Computed values

ThAl2 (space group P6/mmm), -1.2% uniaxial strain along [0001]; MACE-MPA-0 (machine-learned potential); volume 23.1 Å³ per atom; vs experiment: unstrained ThAl2 (P6/mmm): volume = 23.13 Å³/atom (diffraction)